DFT results

K2NaAlF6 (dipotassium sodium hexafluoroaluminate) (Fm-3m)
functional: LDA
volume: 12.3 Å³/atom
lab value: volume 13.36 Å³/atom (diffraction)

GeSiO4 (Cmmm), +2.4% uniaxial strain parallel to [100]
functional: PBEsol
volume: 8.8 Å³/atom

Co7Sm2AsP3 (Pmn2_1)
functional: PBE
volume: 13.6 Å³/atom

antifluorite Mg2Sn (Fm-3m), at 3 GPa
functional: SCAN
volume: 24.3 Å³/atom
lab value: Mg2Sn (Fm-3m) at ambient pressure: volume 25.73 Å³/atom (diffraction)

Ti3V2CN4 (R-3m)
functional: MACE-MPA-0 (machine-learned potential)
volume: 9.4 Å³/atom

GaBNP (P-6m2)
functional: rVV10
volume: 16.4 Å³/atom

fluorite-type nickel disilicide, -2.4% uniaxial strain parallel to [001]
functional: LDA
volume: 12.8 Å³/atom
lab value: unstrained NiSi2 (Fm-3m): volume 13.17 Å³/atom (diffraction)

A-type scandium oxide, +1.2% uniaxial strain parallel to [11-20]
functional: rigid-ion Morse (force field)
remark: doubtful: it relaxed to a cell whose proportions differ from the given one's by over 8%
volume: 11.9 Å³/atom
lab value: unstrained Sc2O3 (Ia-3): volume 11.80 Å³/atom (diffraction)

In5PAsSb3 (R3m)
functional: PBEsol
volume: 31.4 Å³/atom

Zr2SrSnO6 (Cmmm)
functional: PBEsol
volume: 13.7 Å³/atom

Ga2O3 (gallium oxide) (Ia-3)
functional: PET-MAD-S 1.6 (machine-learned potential)
volume: 9.9 Å³/atom
lab value: Ga2O3 (C2/m): volume 10.44 Å³/atom (273 K, diffraction)

Al10Cu2Co2Ir (P4mm), +3% isotropic strain within the (001) plane
functional: PET-OMAD-S (machine-learned potential)
volume: 16.2 Å³/atom

MgMnZnN3 (Cc), spins ferromagnetic
functional: PBE
volume: 11.8 Å³/atom

IrRuSi4 (R-3m)
functional: PBE
volume: 15.5 Å³/atom

B4P2AsSb (Pmm2), +1% uniaxial strain parallel to [001]
functional: GFN1-xTB (tight binding)
volume: 13.4 Å³/atom

Ga3Al3As2Sb4 (Cm), -2.4% biaxial strain in the (100) plane
functional: PET-OMat-S (machine-learned potential)
volume: 26.9 Å³/atom

MoWO6 (Cmm2), +1% uniaxial strain parallel to [100]
functional: PBE
volume: 14.5 Å³/atom

VZrN2 (R-3m)
functional: PBEsol
volume: 10.1 Å³/atom

ferroelectric LiNbO3 (R3c), -0.5% uniaxial strain along [1-100]
functional: PBE
volume: 10.8 Å³/atom
lab value: unstrained LiNbO3 (R3c): volume 10.62 Å³/atom (300 K, diffraction)

SiC (P63/mmc), -1% uniaxial strain along [11-20]
functional: CHGNet 0.3.0 (machine-learned potential)
volume: 8.3 Å³/atom
lab value: unstrained SiC (R3m): volume 10.33 Å³/atom (diffraction)

PbLa3N (Pm-3m), 1 GPa
functional: PBE
volume: 26.8 Å³/atom

AlInO2 (R3m), 4.5 GPa
functional: PET-OMat-S (machine-learned potential)
volume: 11.8 Å³/atom

SrCr2Ge2O8 (P-3)
functional: PBE+U
volume: 16.2 Å³/atom

ZnGeN2 (R3m)
functional: PBEsol
volume: 11.5 Å³/atom
lab value: ZnGeN2 (Pna21): volume 11.40 Å³/atom (diffraction)

ZnCdLi6 (R-3m)
functional: PBEsol
volume: 16.7 Å³/atom

Si3C2Ge (Cm)
functional: rSCAN
volume: 13.1 Å³/atom

beta-copper(I) bromide (P6_3mc)
functional: PET-OMAD-S (machine-learned potential)
volume: 21.8 Å³/atom
lab value: volume 23.77 Å³/atom (diffraction)

Sn3PbS4 (R-3m), 1.5 GPa
functional: r2SCAN
volume: 24.3 Å³/atom

GeSi3O8 (P3)
functional: MACE-MPA-0 (machine-learned potential)
volume: 16.8 Å³/atom

GaInSeTe (R3m), -1% isotropic strain within the (0001) plane
functional: PBE+D3(BJ)
volume: 29.3 Å³/atom

NiPSe3 (nickel phosphorus triselenide) (R3)
functional: r²SCAN+rVV10
volume: 21.4 Å³/atom

Co2MoAl (Cmmm)
functional: AM05
volume: 12.1 Å³/atom